DFT results

crystal  space group  system  functional  result  measured
InGaNSb  R3m  +2.4% biaxial strain in the (10-10) plane  GGA-PBE  density of states within about 0.2 eV of the Fermi energy 0.259 states/eV per atom; mean in-plane stress (negative in compression) 2.003 GPa  -
Ge2SiN4  Cc  +2.25% shear strain between [010] and [001]  HSE06@PBE  theoretical E$_g$ 4.13 eV  -
ReWO$_6$  -  two-dimensional structure, -0.5% biaxial strain in its plane  GGA-PBEsol  theoretical E$_g$ 0.00 eV  -
Ni3Pd  Fm-3m  -  GGA-PBEsol  atomic volume 11.6 Å3/atom  -
Ga2AlPAs2  P3m1  -1% biaxial strain in the (0001) plane  GGA-PBE  E$_{strain}$ 2.285 meV atom⁻¹; mean in-plane stress (negative in compression) -1.643 GPa  -
TiZrS$_4$  P-4m2, tetragonal  at 2 GPa  RPBE  atomic volume 19.7 Å3/atom  -
GeTiO4  P312  -  AM05  theoretical E$_g$ (direct) 3.987 eV  -
PdBrCl  Cc, monoclinic  -1% uniaxial strain along [100]  rev-vdW-DF2  effective mass of electrons 0.64 m_0  -
Sn3GeSe8  P2/m  -  PET-MAD-S 1.6+D3(BJ) (machine-learned potential)  energy per atom referenced to the P-3m1 atomic arrangement 0.711 meV atom⁻¹  -
cesium germanium iodide  R3m, rhombohedral  +1% biaxial strain in the (11-20) plane, other dimensions held  optB86b-vdW  directionally averaged hole effective mass (harmonic mean) 0.163 m_0  -
AlScY$_2$O$_6$  R-3, rhombohedral  -  GGA-PBEsol  atomic volume 11.2 Å3/atom  -
Co2Ni3Al5  Cmmm  -  r²SCAN  density of states within about 0.2 eV of the Fermi energy 0.423 states/eV per atom  -
AlGaInP$_3$  Cm, monoclinic  +0.75% biaxial strain in the (100) plane  GFN1-xTB (tight binding)  atomic volume 23.3 Å3/atom  -
WAu$_8$SSe$_6$  P3m1, trigonal  -  LDA  density of states within about 0.4 eV of the Fermi energy 0.719 states/eV per atom  -
Pt$_3$Rh$_6$TaTi$_2$  Pmm2, orthorhombic  -  PET-OMat-S (machine-learned potential)  atomic volume 14.7 Å3/atom  -
HfWN2  P-6m2  -1.2% biaxial strain in the (0001) plane  r²SCAN  density of states within about 0.2 eV of the Fermi energy 0.180 states/eV per atom; mean Fermi speed 3.027 10⁵ m/s; E$_{strain}$ 6.684 meV atom⁻¹; mean in-plane stress (negative in compression) -8.456 GPa  -
Bi$_2$Cd$_2$S$_4$IBr  Cm, monoclinic  +1.2% biaxial strain in the (001) plane  r²SCAN  longest Cd bond length in the first coordination shell 2.972 Å; relative change in the (001) interplanar spacing -1.095 %  -
gallium arsenide  P6$_3$/mmc, hexagonal  -  PET-OMAD-S (machine-learned potential)  atomic volume 19.0 Å3/atom  GaAs (F-43m): volume 22.59 Å³/atom (diffraction)
kesterite copper zinc silicon selenide  -  -  PET-OMat-S (machine-learned potential)  Voigt–Reuss–Hill shear modulus 29.24 GPa; Young's modulus (Voigt–Reuss–Hill average) 75.92 GPa; second-order elastic constant C$_{11}$ 87.43 GPa; second-order elastic constant C$_{12}$ 49.17 GPa; second-order elastic constant C$_{13}$ 51.04 GPa; second-order elastic constant C$_{33}$ 86.75 GPa  -
Ni$_2$FeMn  Imm2, orthorhombic  +1.5% biaxial strain in the (001) plane  MACE-MPA-0 (machine-learned potential)  atomic volume 11.8 Å3/atom  -
As$_4$P$_3$Cl$_3$  Pc, monoclinic  +1.5% biaxial strain in the (001) plane  PET-OMAD-S+D3(BJ) (machine-learned potential)  atomic volume 22.0 Å3/atom  -
Al3PAsSb  P3m1  -  GGA-PBEsol  second-order elastic constant C$_{13}$ 36.50 GPa; second-order elastic constant C$_{33}$ 134.9 GPa; second-order elastic constant C$_{44}$ 31.40 GPa; isotropic Poisson ratio (VRH) 0.272; Vickers hardness H$_V$ from an empirical formula 5.492 GPa; longitudinal sound velocity v$_l$ (polycrystalline) 5.722 km s⁻¹  -
Si$_3$C$_2$Ge  P3m1, trigonal  -  revTPSS  density of states within about 0.2 eV of the Fermi energy 0.252 states/eV per atom  -
NbAsI  Cm  -1.5% uniaxial strain along [100]  PET-OMat-S (machine-learned potential)  atomic volume 27.3 Å3/atom  -